GaSr2SbO6 (space group P4/mmm) was studied in DFT-r2SCAN, where its atomic volume equals 12 A^3/atom.

Within BKS (force field), SiO2 (space group Cc) (under uniaxial strain of -3.6% in the [010] direction) (remark: doubtful: it relaxed to a cell whose proportions differ from the given one's by over 8%) is found to have an atomic volume of 14 A^3/atom. As measured, unstrained SiO2 (Cc) has a volume of 14.74 Å³/atom (diffraction).

Within PBEsol+U, LiLaV2O7 (lithium lanthanum vanadium oxide) (space group I-4m2) (under uniaxial strain of +1% in the [110] direction) is found to have an atomic volume of 12 A^3/atom.

Within revPBE+D3(BJ), w-BN is found to have an atomic volume of 6 A^3/atom. In the lab, BN (F-43m) shows a volume of 5.91 Å³/atom (diffraction).

Within MACE-MPA-0 (machine-learned potential), L21 SnCoCu2 (pressure: 4 GPa) is found to have an atomic volume of 14 A^3/atom.

Within PET-OMAD-S (machine-learned potential), zinc-blende GaSb (space group F-43m) is found to have an atomic volume of 29 A^3/atom.

Ti2CCl2 MXene was studied in rVV10, where its atomic volume equals 16 A^3/atom.

Within PET-MAD-S 1.6 (machine-learned potential), Pb2ZrTiO6 (space group P4mm) (-3% uniaxial strain along [110]) is found to have an atomic volume of 14 A^3/atom.

Within DFT (LDA), intermetallic IrCu2 (space group I4/mmm) (-0.5% isotropic strain within the (110) plane) is found to have an atomic volume of 12 A^3/atom.

Within DFT-PBEsol, intermetallic Pd5PbGa (space group R3m) is found to have an atomic volume of 16 A^3/atom.

Within DFT-PBE, Ba2AlTaO6 (barium aluminum tantalum oxide) (space group P4/mmm) is found to have an atomic volume of 13 A^3/atom.

Within DFT-PBEsol, BaPb2Zr3O9 (space group Amm2) (+3% uniaxial strain along [100]) is found to have an atomic volume of 15 A^3/atom.

Zn3S2Se (space group I-4m2) (-0.5% isotropic strain within the (001) plane) was studied in DFT-PBEsol, where its atomic volume equals 20 A^3/atom.

Within DFT-PBEsol, WAsO5 (space group Pnma) is found to have an atomic volume of 15 A^3/atom.

HfVO4 (space group R-3m) was studied in DFT-PBE, where its atomic volume equals 10 A^3/atom.

PbSb2O6-type SrSb2O6 (space group P-31m) was studied in LAK, where its atomic volume equals 15 A^3/atom. When it is measured, the volume is 14.35 Å³/atom (294 K, diffraction).

Within DFT-PBE, In5GaN6 (space group P3m1) is found to have an atomic volume of 15 A^3/atom.

Within DFT (LDA), ordered CuSe0.5Te0.5 (space group P-6m2) is found to have an atomic volume of 18 A^3/atom.

Within TPSS, ordered Hf0.4Zr0.6O2 (space group R-3m) is found to have an atomic volume of 11 A^3/atom.

intermetallic TaOsAgZn (space group P4mm) (pressure: 8 GPa) was studied in DFT-PBEsol, where its atomic volume equals 15 A^3/atom.

Within DFT-PBEsol, Hf2Y2O5Se2 (space group I4/mmm) (pressure: 4 GPa) is found to have an atomic volume of 16 A^3/atom.

S (space group P3_121) (+0.8% isotropic strain within the (11-20) plane) was studied in PBE+D4, where its atomic volume equals 23 A^3/atom. In the lab, unstrained S (Fddd) shows a volume of 25.78 Å³/atom (diffraction).

Li4GeO4 (space group P-1) was studied in DFT-PBEsol, where its atomic volume equals 10 A^3/atom. As measured, Li4GeO4 (Cmcm) has a volume of 9.60 Å³/atom (diffraction).

Within DFT-PBEsol, Al5C3N (space group P6_3/mmc) is found to have an atomic volume of 11 A^3/atom. When Al5C3N (P63mc) is measured, the volume is 11.22 Å³/atom (diffraction).